HSE06 predicts that CdZnAgTi [P4mm, #99] has a theoretical bandgap of 0.00 eV.
B3LYP gives Mg2NaKGe4O10F2 [C2/m, #12] a theoretical bandgap of 5.44 eV.
vdW-DF3-opt1 gives K2NbBiO6 [Fm-3m] a theoretical bandgap of 0.39 eV.
PBEsol predicts that AuIrWV [Pmmm, #47] has a theoretical bandgap of 0.00 eV.
HSE06 predicts that Sc3Te2Se [P-3m1, #164] has a theoretical bandgap of 0.00 eV.
M08-HX predicts that Rb3KCl4F4 [Amm2, #38] (applied [001]–[100] shear of +3.6%) has a theoretical bandgap of 7.77 eV.
RS-DDH predicts that H2InIBr4 [P1, #1] has a theoretical bandgap of 4.64 eV.
HSE03 predicts that Sc4CS2 [Cmmm] has a theoretical bandgap of 0.00 eV.
LDA gives Cs3H2F [Immm, #71] a theoretical bandgap of 2.45 eV.
HSE06 predicts that Sr3AsBi [Pmmn] has a theoretical bandgap of 1.14 eV.
revTPSS gives CaSrBa2Se4 [P2/m, #10] (fixed Ba2SrCaTe4 cell) a theoretical bandgap of 2.33 eV.
HSE06 predicts that CuAuCs4As2 [C2/m, #12] (4 GPa) has a theoretical bandgap of 1.33 eV.
HSE06 predicts that MgNaBN2 [I-4m2, #119] has a theoretical bandgap of 3.08 eV.
HSE06 predicts that Ta2AlLuO8 [Cmmm, #65] has a theoretical bandgap of 4.13 eV.
HSE06 gives TiCaN2 [P4/nmm, #129] (fixed CaHfN2 cell) a theoretical bandgap of 2.06 eV.
HSE06 gives Sr3Ca3GeO8 [C2/m] (+3% biaxial strain in the (001) plane, other dimensions held) a theoretical bandgap of 3.38 eV.
r²SCAN+SOC predicts that In3AlAg4Sc4 [Imm2, #44] has a theoretical bandgap of 0.00 eV.
r2SCAN predicts that MoW3Ta2 [Amm2, #38] has a theoretical bandgap of 0.00 eV.
PBEsol+DMFT gives RuSeF [P3m1, #156] (fixed RuSF cell) a theoretical bandgap of 0.00 eV.
HSE06+D3(BJ) predicts that ZrSn2Se6 [R-3, #148] has a theoretical bandgap of 0.55 eV.
PBEsol gives Ni4Pt2FeMn [C222, #21] a theoretical bandgap of 0.00 eV.
HSE06 predicts that α-PbO2-type tin dioxide [Pbcn, #60] (+0.8% isotropic strain within the (001) plane) has a theoretical bandgap of 3.04 eV. Experiment gives SnO2 (Pbcn) a band gap of 3.74 eV (film, optical transmission).
HSE06 predicts that lanthanum(III) selenide [R-3c, #167] has a theoretical bandgap of 3.16 eV. Measurements on La2Se3 (I-43d) find a band gap of 2.3 eV.
r2SCAN gives Ag2RhMg3 [P4/mmm, #123] a theoretical bandgap of 0.00 eV.